Computed values

Formula	Space group	System	Functional	Remark	Magnetic moment [μB/atom]	expt.
CrCl₃ (chromium trichloride)	R3̄c	-	rSCAN	-	0.00	CrCl3 (rhombohedral low-temperature phase, R-3): saturation moment per atom = 0.75 μB (in a saturating field, 2 K, magnetization)
VAg	P4/nmm	on the lattice of TiAg	TM	doubtful: the cell isn't fully relaxed	0.49	-